Ga2AlAs3 (Pmm2); HSE06; calculated min. direct gap: 1.750 eV
Na5InO4 (P2/m); r2SCAN; calculated min. direct gap: 2.070 eV
GaAl2N3 (Immm); MN12-SX; calculated min. direct gap: 4.668 eV [expt.: GaAl2N3 (alloy, P63mc): band gap 4.87 eV (film, optical transmittance and reflectance)]
SrLa2SnO6 (R-3), -1.5% uniaxial strain along [11-20]; DD-RSH-CAM; calculated min. direct gap: 7.167 eV
MgCd2HgSe4 (I-42m), +2.4% biaxial strain in the (001) plane, other dimensions held; r2SCAN; calculated min. direct gap: 0.962 eV
Pb3SnS4 (R-3m); HISS; calculated min. direct gap: 0.651 eV
ScGa2Al2N5 (R3m), +1% biaxial strain in the (0001) plane, other dimensions held; HSE12; calculated min. direct gap: 4.096 eV; strain energy per atom: 3.362 meV/atom; mean in-plane stress σ∥ (positive = tensile): 4.587 GPa
CaHgI2 (R-3m); r2SCAN0; calculated min. direct gap: 5.132 eV
CsC2O2 (C2/m), -1.2% uniaxial strain along [010]; HSE06; calculated min. direct gap: 4.291 eV
Sn3SeS5 (R3), -0.75% uniaxial strain along [11-20]; r2SCAN+D3(BJ); calculated min. direct gap: 1.672 eV
KH2I (Pmmn); PBEsol; calculated min. direct gap: 4.311 eV
SiSn (P-6m2), at 1 GPa; r2SCAN+D3(BJ); calculated min. direct gap: 0.460 eV
BI3 (boron iodide) (P6_3/m); HSE06+D3; calculated min. direct gap: 4.037 eV
Cu2AlGaS4 (I-4); HSE06; calculated min. direct gap: 2.606 eV
HgBe3S2Se2 (Pmm2); PBE0; calculated min. direct gap: 3.200 eV
Ga4Al3P3Sb4 (R3m), +6.75% shear strain between [0001] and [1-100]; HSE06; calculated min. direct gap: 0.184 eV; strain energy per atom: 13.48 meV/atom; shearing stress: 2.563 GPa
KS (P63/mmc); HSE06; calculated min. direct gap: 2.669 eV
double perovskite Cs2AgInF6; DD-RSH-CAM; calculated min. direct gap: 7.467 eV
In2AlAs2P (Cm); HSE06; calculated min. direct gap: 1.478 eV
Zn4HgSTe4 (R3m); HSE12; calculated min. direct gap: 0.929 eV; direction-averaged hole mass mh (harmonic mean): 0.279 m_0
Sr4Sb2O (I4mm), +1% uniaxial strain along [001]; PBEsol; calculated min. direct gap: 1.001 eV
cubic perovskite KTO, -1.5% biaxial strain in the (110) plane; LAK; calculated min. direct gap: 3.464 eV [expt.: unstrained KTaO3 (Pm-3m): smallest direct gap 4.35 eV (single crystal, spectroscopic ellipsometry)]
NaAg4Br5 (I4/mmm); PBEsol; calculated min. direct gap: 2.180 eV
InGaPAs (Pmm2), -3.6% uniaxial strain along [001]; MN15; calculated min. direct gap: 2.478 eV